At the r2SCAN level, Co4KO8 in I4/m shows a lowest intraband plasma frequency over all polarization directions of 0.21 eV, a largest principal plasma frequency of 0.78 eV, an rms group velocity of electrons at the Fermi energy of 0.80 10⁵ m/s, a ρλ of 193.8 10⁻¹⁶ Ω m², a resistivity–mean free path product along the most favorable axis of 79.6 10⁻¹⁶ Ω m² and a ρλ figure of merit along the least favorable axis of 685.0 10⁻¹⁶ Ω m².
According to r2SCAN+rVV10, Ga4Sr in I4/mmm has a net magnetic moment μ of 0.00 μB per atom.
According to r2SCAN, TcNiO3 in R3c has a maximum local magnetic moment of 1.56 Bohr magnetons, a magnetization of 0.00 T and an E(lowest non-FM order) − E(FM) of -133 meV per magnetic atom.
According to r2SCAN+rVV10, Sr2CuO2I2 in I4/mmm has an enthalpy of formation of -2.01 eV per atom.
According to r2SCAN, SrAlSn in P63/mmc has a net magnetic moment μ of 0.00 μB per atom.
According to r2SCAN+D4, As2O3 in Pna21 has a net magnetic moment μ of 0.00 μB per atom.
According to r2SCAN, RhCuZn2 in Fm-3m has an enthalpy of formation of -0.31 eV per atom.
According to r2SCAN, CuLi3Se2 in Ibam has an enthalpy of formation of -1.07 eV per atom.
At the r2SCAN+U level, Ca2VO4 in Cmce shows a maximum local magnetic moment of 0.75 Bohr magnetons, a magnetization of 0.00 T and an E(lowest non-FM order) − E(FM) of -41 meV per magnetic atom.
According to r2SCAN, PtThGe in P63/mmc has a density of 12.66 g/cm^3, an E_coh per atom of 6.36 eV per atom and a N(EF) of 0.402 per eV per atom.
According to r2SCAN, tavorite-type LiAlPO4F has an enthalpy of formation of -2.98 eV per atom.
At the r2SCAN level, Li3AlN2 in I-42d shows a density of 2.39 g/cm^3, a decomposition energy (negative if stable) of 48 meV/atom and an E_coh per atom of 3.93 eV per atom. Experiment gives Li3AlN2 (antifluorite type, Ia-3) a density of 2.33 g/cm³.
At the r2SCAN level, CrCu3NaS4 in P-43m shows an enthalpy of formation of -0.64 eV per atom.
At the HSE06 level, GaZnSbTe in Pmm2 shows a calculated electronic band gap of 1.26 eV.
According to r2SCAN, Nb2CuAcO7 in P2/m has an enthalpy of formation of -2.82 eV per atom.
At the r2SCAN level, Ir2Fe3 in P-3m1 shows an enthalpy of formation of -0.05 eV per atom.
According to r2SCAN+rVV10, IrLaI in P-3m1 has a monolayer ionization potential of 4.71 eV, a vacuum potential step across an isolated monolayer of 0.00 eV, a calculated bulk-to-monolayer band-gap widening of 0.00 eV, a net magnetic moment per unit area of a freestanding monolayer of 0 μB per nm² and an energy cost of exfoliation per unit area (ΔE_exf) of 13.6 meV/Å^2.
At the derived from G0W0 with the Wannier-Mott model (from r2SCAN) level, NaRb5Se3 in Amm2 shows a calculated distance of the optical gap E_opt from 3.1 eV of 0.27 eV.
According to HSE06, infinite-layer FeSrO2 in P4/mmm has an average volume per atom of 13.8 Å^3/atom. Experiment gives FeSrO2 (P4/mmm) a volume of 13.84 Å³/atom (diffraction).
At the r2SCAN+rVV10 level, TcReCl8 in Pc shows an average volume per atom of 23.8 Å^3/atom.
According to r2SCAN, Nowotny–Juza ZnLiAs has an enthalpy of formation of -0.63 eV per atom.
According to r2SCAN, ReTiSr2O6 in Fm-3m has a density of 6.86 g/cm^3, a decomposition energy (negative if stable) of 18 meV/atom and an E_coh per atom of 6.18 eV per atom.
According to r2SCAN, SnAu2Mn6 in P4/mmm has a calculated electronic band gap of 0.00 eV.
According to r2SCAN, GaMnLa2O6 in I4/mmm has a calculated electronic band gap of 0.00 eV.